{"compound": "zincblende GaP (110)", "system": "15.4 Å film", "method": "DFT-PBEsol", "E_vac − E_VBM [eV]": 5.3, "lab value": "ionisation energy = 6.01 eV ((110) face)"}
{"compound": "α-cristobalite SiO₂", "space_group": "P4₁2₁2", "system": "neutral silicon vacancy (VSi), 24-atom cell", "method": "DFT-PBEsol", "calculated widest band gap in the vicinity of the Fermi level [eV]": 3.847, "calculated E_LUMO − E_HOMO [eV]": 0.903, "lab value": "undoped SiO2 (amorphous): band gap = 9.3 eV (photoconductivity)"}
{"compound": "Al1 O3 Y1", "system": "(112̄0) surface slab, about 8 Å thick (on the ordered crystal's own axes), with Se for the outermost O", "method": "HSE06@PBE", "conduction band minimum below the vacuum level [eV]": 3.8}
{"compound": "Bi1 Sb1 Sn1 Te4", "space_group": "R3m", "system": "nanosheet, 1 layer", "method": "r2SCAN+rVV10", "remark": "doubtful: it includes the strain energy of another functional's geometry", "E_form [eV/atom]": -0.2}
{"compound": "Cu1 O1 (101)", "space_group": "P4₂/mmc", "system": "10.2 Å film", "method": "PBE+D3", "remark": "doubtful: it includes the strain energy of another functional's geometry", "E_surf [J/m2]": 0.9}
{"compound": "beta-Co", "method": "WC", "electronic DOS in a window of about ±0.4 eV centered on the Fermi energy [states/eV per atom]": 1.127, "spin polarization P close to the Fermi level [%]": -62.77, "maximum local spin moment [μ_B]": 1.631, "lab value": "Co (cubic close-packed (fcc), nanocrystalline, Fm-3m): ordered moment = 1.8 μB (film, 21.6 nm, for Co, 300 K, SQUID magnetometry)"}
{"compound": "CdI2-type MgCl₂", "system": "nanosheet, 2 layers", "method": "PBE0@PBE", "calculated E_g (direct) [eV]": 8.075, "lab value": "bulk MgCl2 (R-3m): band gap = 9.2 eV"}
{"compound": "Ga4 In4 S3 Se1 Te4", "system": "nanosheet", "method": "HSE06@PBE", "remark": "doubtful", "E_vac − E_VBM [eV]": 5.8}
{"compound": "WMoS4", "space_group": "Pm", "system": "sheet, 2 layers", "method": "DFT (LDA)", "remark": "doubtful", "conduction band minimum below the vacuum level [eV]": 4.2}
{"compound": "Al1 N6 Sc5", "space_group": "P31m", "method": "DFT (LDA)", "remark": "doubtful: the cell and its end members may not have kept one structure", "ΔE_mix vs. P63mc AlN and P63mc ScN [meV/atom]": 63.16}
{"compound": "TiAu4", "space_group": "I4/m", "system": "(001) surface, 7.9 Å film", "method": "DFT-PBEsol", "average nearest-neighbor distance ⟨d_NN⟩ [angstrom]": 2.728, "slab thickness d between the centres of the outermost atoms [angstrom]": 5.941, "smallest interatomic separation [angstrom]": 2.688}
{"compound": "IrCu2Al3", "space_group": "C2/m", "system": "Cd substituting for Al (14-fold site), 1 in 12", "method": "DFT-PBEsol", "substitutional energy [eV]": 0.9}